1. rock-salt SrTe: RPBE polycrystalline shear modulus G 18.7 GPa, orientation-averaged Young's modulus 46.1 GPa, ν_iso 0.235, elastic tensor component C11 64.6 GPa, elastic tensor component C12 11.2 GPa, elastic tensor component C13 11.2 GPa
2. Ca2Ge (Pnma), on the r2SCAN structure: G0W0@r2SCAN, plus r2SCAN's shift by spin-orbit coupling calculated band gap Eg 0.95 eV
3. rock-salt NbC (Fm-3m): BLYP elastic tensor component C33 578 GPa, elastic tensor component C44 162 GPa, elastic tensor component C66 162 GPa; vs observed: C44 = 150 GPa (rock salt, single crystal)
4. rhombohedral BiFeO3 (R3c): HSE06 hybrid DFT bulk elastic modulus 97 GPa; vs observed: bulk modulus = 100 GPa (powder, synchrotron XRD in a diamond anvil cell at room temperature)
5. L12 Fe₃Pt (Pm-3m): optB88-vdW spin magnetic moment of Fe 2.72 μ_B, spin magnetic moment of Pt 0.40 μ_B; vs observed: ordered moment = 2.7 μB (Cu3Au type, for Fe, 4.2 K, atomically ordered), ordered moment = 0.5 μB (ordered fcc, for Pt)
6. otavite (CdCO3) (R-3c): LAK, Reuss's bound, as under hydrostatic pressure bulk elastic modulus 103 GPa; vs observed: bulk modulus = 97 GPa (calcite structure, powder, 300 K, high-pressure energy-dispersive XRD)
7. Cu3PS4 (Pmn21): BEEF-vdW calculated band gap Eg 1.04 eV
8. tetragonal CsPb2Br5 (I4/mcm): r2SCAN+D4 bulk elastic modulus 16 GPa; vs observed: bulk modulus = 11.5 GPa (tetragonal layered, high-pressure diffraction)
9. tetragonal In3 Ru1 (P4₂/mnm), using the r²SCAN-relaxed structure: DD-r2SCANH with spin-orbit coupling calculated smallest valence-to-conduction band separation at the same k-point 0.98 eV
10. CoSb3 (Im-3): vdW-DF-cx polycrystalline shear modulus G 61.8 GPa, orientation-averaged Young's modulus 152 GPa, ν_iso 0.229, elastic tensor component C11 199 GPa, elastic tensor component C12 40.6 GPa, elastic tensor component C13 40.6 GPa; vs observed: shear modulus = 60 GPa (skutterudite, 298 K, 99% dense), Young's modulus = 136 GPa (skutterudite, 298 K, 99% dense), Poisson's ratio = 0.22
11. vacancy-ordered double perovskite Rb2SnBr6 (Fm-3m): r2SCAN meta-GGA calculated smallest valence-to-conduction band separation at the same k-point 1.68 eV
12. antifluorite Li2Te (Fm-3m): vdW-DF3-opt2 cell length a 6.471 angstrom; vs observed: a = 6.51 Å (cF12)
13. orthorhombic Ba4 O10 Ru3 (Cmce): PBE+D3 (remark: in its own antiferromagnetic order) net magnetization 0.00 μB/atom
14. spinel CdCr2S4 (Fd-3m): revPBE cell volume per atom 20.1 Å³ per atom; vs observed: volume = 19.05 Å³/atom (diffraction)
15. Ga1 N1: r2SCAN meta-GGA (remark: the highest polar mode's) TO phonon frequency at Γ 554 cm-1; vs observed: zone-centre TO phonon = 533 cm⁻¹
16. Y3Ga5O12 (Ia-3d): B3LYP formation enthalpy -2.78 eV per atom
17. Ba3NiSb2O9 (P63mc): PBE+D3 cell volume per atom 14.1 Å³ per atom; vs observed: volume = 14.15 Å³/atom (diffraction)
18. trigonal Br2 Mg1 (P-3m1): revTPSS (remark: it relaxed far from the starting structure) formation enthalpy -1.61 eV per atom; vs observed: formation enthalpy = -123.7 kcal/mol (CdI2 type, 298 K)
19. alpha-Mn₃O₄: HSE06+D3 (remark: D3 may have made this false) cell volume per atom 11.0 Å³ per atom; vs observed: volume = 11.22 Å³/atom (diffraction)
20. La5Ge3 (P63/mcm): DFT (PBEsol) formation enthalpy -0.69 eV per atom
21. trigonal Ag2 Rb1 S4 Sb1 (P3₂21), geometry optimized at the r²SCAN+rVV10 level: HSE06 hybrid DFT calculated band gap Eg 1.74 eV
22. cubic Ge1 Li2 Zn1 (F-43m), using the r²SCAN-relaxed structure: PBE0 calculated smallest valence-to-conduction band separation at the same k-point 1.86 eV
23. kagome Fe3Sn2 (R-3m): r2SCAN meta-GGA cell volume per atom 16.4 Å³ per atom
24. β-K₃AlF₆: B3LYP calculated band gap Eg 8.77 eV
25. B20 CoSi (P213): BLYP cell volume per atom 11.4 Å³ per atom
26. N1 Ti1: LAK bulk elastic modulus 288 GPa; vs observed: bulk modulus = 318 GPa (rock-salt)
27. CdCl2-type CoCl₂: r2SCAN+D4, with HSE06's ε∞ static εr 5.4
28. CoBr2 (P-3m1): PBE0, Reuss's bound, as under hydrostatic pressure bulk elastic modulus 2 GPa; vs observed: bulk modulus = 24.9 GPa
29. orthorhombic LiGaS₂, using the r²SCAN-relaxed structure: evGW0 calculated band gap Eg 5.13 eV; vs observed: band gap = 4.15 eV
30. Tl2TeI6 (P21/c), on the r2SCAN+rVV10 structure: G0W0 and the Wannier-Mott model, for the lowest exciton, which may be dark or indirect (remark: with the binding by the Wannier–Mott model) calculated opt. band gap 2.16 eV; vs observed: optical gap = 1.47 eV (optical)
31. CsCl-type RuAl: LAK bulk elastic modulus 207 GPa; vs observed: bulk modulus = 208 GPa
32. orthorhombic Ba3 Se7 Th1 (Imm2): LAK formation enthalpy -1.87 eV per atom